Simulation summary

Calculations on a (010) slab of orthorhombic Rh2 Sc7 Se2 (Imm2, no. 44) (14.0 Å thick film) with GGA-PBEsol yield a density of states within about 0.2 eV of the Fermi energy of 0.974 states/eV per atom.
Calculations on a substitutional gold impurity at the silver site (Au(Ag)) in monoclinic Ag2 Cs3 K1 Sb2 (Pm, no. 6) (site fraction 1/8) with r²SCAN yield a calculated widest band gap in the vicinity of the Fermi level of 1.340 eV and a calculated E_LUMO − E_HOMO of 1.340 eV.
With MN15-L, we obtain for orthorhombic Ge1 S2 Se2 Sn1 (P222, no. 16) a me* of 0.62 m_0.
Calculations on a (11-20) slab of trigonal Al5 Ni1 Pt3 (P3m1, no. 156) (6.2 Å thick film) with r²SCAN yield a density of states within about 0.2 eV of the Fermi energy of 0.513 states/eV per atom.
With r²SCAN, we obtain for a neutral zirconium-on-indium antisite defect (Zr(In)) (site 1 of 2) in hexagonal In1 Zr3 (P63/mmc, no. 194) (32-atom supercell, Zr-rich conditions) a formation enthalpy of 0.43 eV.
With HISS, we obtain for the (110) surface of NbPt2 (I4/mmm) (9.6 Å film) a calculated electronic band gap of 0.00 eV.
Calculations on rhombohedral As8 Sc3 Y5 (R-3m, no. 166) with PET-OMAD-S (machine-learned potential) yield an E_f of -1.51 eV per atom.
With GGA-PBEsol, we obtain for a (010) slab of orthorhombic Cs1 H3 Na2 (Immm, no. 71) (9.5 Å thick film) an ionization energy of 3.94 eV.
Calculations on Ge substituting for Sb (6-fold site) in InSb-IV (Cmcm) (1 in 12) with DFT-LDA (remark: doubtful) yield a density of states within about 0.4 eV of the Fermi energy of 0.382 states/eV per atom.
With GGA-PBEsol, we obtain for a (001) slab of orthorhombic N3 W1 Y1 (Cmcm, no. 63) (6.0 Å thick film) an E_vac − E_CBM of 4.26 eV.
Calculations on Pb substituting for Al (3-fold site) in IrAl3 (P63/mmc) (4.17% Pb) with GGA-PBEsol yield a density of states within about 0.4 eV of the Fermi energy of 0.225 states/eV per atom.
With HSE, we obtain for Cs6Fe2O5 (Cm) a calculated widest band gap in the vicinity of the Fermi level of 2.630 eV, a calculated E_LUMO − E_HOMO of 2.630 eV and a maximum site-projected spin moment of 3.384 μB.
With rigid-ion Morse (force field), we obtain for a (110) slab of post-perovskite MgSiO3 (5.2 Å thick film) a surface energy per unit area of 1.37 J/m2.
Calculations on monoclinic Ba3 Pt4 Sr1 Te4 (C2/m, no. 12) with r²SCAN yield a ΘD (elastic) of 192.5 K.
Calculations on Nb substituting for Zr (8-fold site) in Zr5Pt3 (P63/mcm) (1 in 20) with HSE yield a substitution energy E_sub of 0.08 eV.
With MACE-MPA-0 (machine-learned potential), we obtain for SnTe3 (P4/nmm) a mean atomic volume of 32.6 A^3/atom.
With r2SCAN+SOC, we obtain for a neutral Zr vacancy in CaZr2Pd9 (P4/mmm) (24-atom cell) a density of states within about 0.4 eV of the Fermi energy of 0.665 states/eV per atom.
Calculations on the (001) surface of In3Te (Pnma) (9.7 Å film) with HSE yield a WF of 3.88 eV.
With r²SCAN, we obtain for Gd substituting for Y in YSc2Pd4In (R-3m) (1 in 4) a substitution energy E_sub of 0.29 eV.
Calculations on Pt6CuNi3Al6 (I4mm) with r²SCAN yield a theoretical density of 11.81 g/cm³, an average nearest-neighbor distance of 2.512 Å, a lattice parameter along the a axis of 5.519 Å, a cell parameter along the c axis of 14.52 Å, an avg. distance from Cu to its 12 NNs of 2.719 Å and an avg. distance from Ni to its 12 NNs of 2.701 Å.
With GGA-PBEsol, we obtain for a (11-20) slab of rhombohedral Al4 Ir1 Ni2 Ru1 (R-3m, no. 166) (10.4 Å thick film) a surface energy per unit area of 1.87 J/m2.
Calculations on the (11-20) surface of Cs2K2HgSb2 (R-3m) (12.2 Å film) with GGA-PBEsol yield an ionization energy of 2.82 eV.
With MACE-MPA-0 (machine-learned potential), we obtain for a substitutional lithium impurity at the tin site (Li(Sn)) in trigonal B2 F2 O3 Sn1 (P31m, no. 157) (site fraction 1/8) (remark: doubtful: it includes the strain energy of another functional's geometry) a substitution energy E_sub of -1.06 eV.
With HSEsol, we obtain for a (100) slab of orthorhombic As3 In5 P1 Sb1 (Imm2, no. 44) (8.7 Å thick film) an ionization energy of 5.10 eV.
With GGA-PBEsol, we obtain for rhombohedral Ag3 Nb1 Se3 Te1 (R3m, no. 160) a mean atomic volume of 28.7 A^3/atom.
With GGA-PBEsol, we obtain for a substitutional molybdenum impurity at the titanium site (Mo(Ti)) (6-fold site) in Ti3AlN2 MAX phase (site fraction 1/24) a density of states within about 0.4 eV of the Fermi energy of 0.450 states/eV per atom.
Calculations on a (110) slab of orthorhombic Cu2 Se4 Sn1 Tl2 (Fmm2, no. 42) (8.0 Å thick film) with HSE yield a surface energy per unit area of 0.11 J/m2.
With r2SCAN+rVV10, we obtain for a substitutional chlorine impurity at the oxygen site (Cl(O)) (site 6 of 6) in monoclinic Ca2 La1 Nb1 O6 (Pc, no. 7) (site fraction 1/24) a calculated widest band gap in the vicinity of the Fermi level of 3.492 eV and a calculated E_LUMO − E_HOMO of 0.497 eV.
With rVV10, we obtain for Al2S3 (Cmc21) a me* of 0.59 m_0.
Calculations on a substitutional bismuth impurity at the gallium site (Bi(Ga)) in wurtzite GaP (doped with 6.25% bismuth) with r2SCANh yield a calculated widest band gap in the vicinity of the Fermi level of 1.306 eV and a calculated E_LUMO − E_HOMO of 1.306 eV. Experimentally, GaP (P63mc) has a band gap of 2.19 eV (nanostructure, film, 10 K, photoluminescence excitation).
Calculations on rhombohedral Al2 Ga1 N5 Sc2 (R-3m, no. 166) with HSE yield a calculated widest band gap in the vicinity of the Fermi level of 2.389 eV and a calculated E_LUMO − E_HOMO of 2.389 eV.
With HSE, we obtain for a sheet of CoTeBr (C2/m) (3 layers) a calculated electronic band gap of 1.52 eV.